Computed values

r2SCAN predicts that rhombohedral cesium germanium trichloride has a lattice constant a of 7.682 Å and a lattice constant c of 9.510 Å.
BEEF-vdW gives CaC2-type potassium superoxide a lattice constant a of 4.018 Å and a lattice constant c of 6.934 Å. When it is measured, a = 4.04, c = 6.704 Å (C11a type, tetragonal).
r2SCAN+D4 predicts that 1T-palladium ditelluride has an energy of formation of -0.35 eV per atom. Experiment gives PdTe2 (P-3m1) a formation enthalpy of -75.75 kJ/mol, or -0.2617 eV/atom (298.15 K, solution calorimetry).
HSE06 predicts that Sm4GaSbS9 (space group Aea2) has a volume of 22.9 Å³ per atom. In experiments on it, the volume is 22.52 Å³/atom (293 K, diffraction).
vdW-DF3-opt2 predicts that iridium(III) sulfide (space group Pbcn, #60) has a lattice constant a of 8.493 Å, a lattice constant b of 6.037 Å and a lattice constant c of 6.169 Å.
r2SCAN0 gives silver pyrovanadate (space group Pbca, #61) (using the r²SCAN-relaxed structure) a calculated least direct gap of 3.76 eV.
AM05 predicts that alpha-BaZn2As2 has a calculated least direct gap of 0.16 eV.
vdW-DF3-opt2 gives chalcopyrite silver aluminium sulfide (space group I-42d, #122) a calculated band gap of 1.85 eV. In the lab, AgAlS2 (I-42d) shows a band gap of 3.19 eV (single crystal, 300 K, thermoreflectance).
r2SCAN0 gives triclinic silver dimolybdate a lattice constant a of 6.031 Å, a lattice constant b of 7.559 Å, a lattice constant c of 7.682 Å, a cell angle α of 111.08 degrees, a cell angle β of 92.90 degrees and a cell angle γ of 112.88 degrees. When it is measured, a = 6.097, b = 7.507, c = 7.678 Å (295 K, powder XRD, on the paper's own axes).
PBEsol predicts that Cr2SiO4 (space group Fddd) (remark: it relaxed far from the starting structure) has a volume of 10.6 Å³ per atom. When it is measured, the volume is 10.89 Å³/atom (diffraction).
rev-vdW-DF2 gives CsCdAuS2 (space group Cmme, #67) an energy of formation of -0.78 eV per atom.
OFR2 gives rhombohedral antimony triiodide (space group R-3, #148) a lattice constant a of 7.417 Å and a lattice constant c of 20.790 Å. In the lab, SbI3 (R-3) shows a = 7.47 Å (hR8).
r2SCAN+rVV10 with independent particles and HSE06's gap, at long wavelengths gives BiCu3O2(SeO3)2Cl (space group Pmmn) (on the r2SCAN+rVV10 structure) a refractive index of 2.00 and a birefringence of 0.0635.
optB88-vdW gives Ti2Ga (space group P63/mmc, #194) a lattice constant a of 4.518 Å and a lattice constant c of 5.429 Å. Experiment gives it a = 4.514 Å (B8_2 (Ni2In type)).
B3LYP gives europium (space group Im-3m, #229) a spin moment of Eu of 7.19 μB. Experimentally, Eu (phase not stated) has an ordered moment of 5.9 μB (for Eu, 4.2 K, neutron diffraction).
G0W0@r2SCAN, plus r2SCAN's shift by spin-orbit coupling gives spinel cadmium indate (using the r²SCAN-relaxed structure) a calculated band gap of 2.73 eV.
revPBE+D3 predicts that ScAu2 (space group I4/mmm, #139) has an energy of formation of -0.86 eV per atom. As measured, ScAu2 (I4/mmm) has a formation enthalpy of -250.2 kJ/mol (high-temperature direct synthesis calorimetry).
BEEF-vdW gives La3Si2 (space group P4/mbm, #127) a lattice constant a of 7.930 Å and a lattice constant c of 4.451 Å. In the lab, it shows a = 7.87, c = 4.5 Å.
r2SCAN0 gives Cs2W3O9(TeO3) (space group P63, #173) a lattice constant a of 7.290 Å and a lattice constant c of 12.524 Å. As measured, Cs2W3O9(TeO3) (P63) has a = 7.328, c = 12.408 Å (296 K, diffraction).
rev-vdW-DF2 gives ZnCr2O4 (space group Fd-3m) (remark: in its own antiferromagnetic order) a net moment of 0.00 μB per atom.
PBE+D3 gives thenardite-type cadmium orthosilicate a calculated least direct gap of 1.70 eV.
r2SCAN gives skutterudite rhodium triantimonide a bulk modulus of 97 GPa. Measurements on it find a bulk modulus of 95 GPa (skutterudite).
RPBE gives zinc-blende ZnTe a bulk modulus of 38 GPa. As measured, it has a bulk modulus of 51 GPa (zincblende).
PBE+D3 gives barium zinc pyrophosphate (space group P-1, #2) an energy of formation of -2.44 eV per atom.
rev-vdW-DF2 gives BaMn2P2 (space group I4/mmm, #139) a longitudinal speed of sound of 5.29 km/s, a transverse speed of sound of 2.98 km/s and a Debye temperature of 371 K. Experiment gives it a Debye temperature of 348 K (ThCr2Si2-type tetragonal, single crystal, calorimetric, low-temperature heat capacity).
vdW-DF3-opt2 gives orthorhombic I (space group Cmce) a volume of 39.4 Å³ per atom. Measurements on I (Cmce) find a volume of 41.15 Å³/atom (100 K, diffraction).
r2SCAN gives BaV2O6·H2O (space group P212121, #19) a cohesive energy of 5.39 eV per atom.
PBE+D3 gives rock-salt CaO (space group Fm-3m) an elastic constant C33 of 226 GPa, an elastic constant C44 of 75.8 GPa and an elastic constant C66 of 75.8 GPa. In the lab, it shows a C44 of 83 GPa.
PBE predicts that stannite copper cadmium tin selenide has an energy of formation of -0.37 eV per atom.
RPBE predicts that BGSe (space group Pc, #7) has a volume of 29.7 Å³ per atom. In experiments on it, the volume is 26.01 Å³/atom (93 K, diffraction).
r2SCAN gives Heusler Ni2ZrSn a cohesive energy of 5.03 eV per atom.
PBE+D3 gives C15 GdRh2 a spin moment of Gd of 6.99 μB.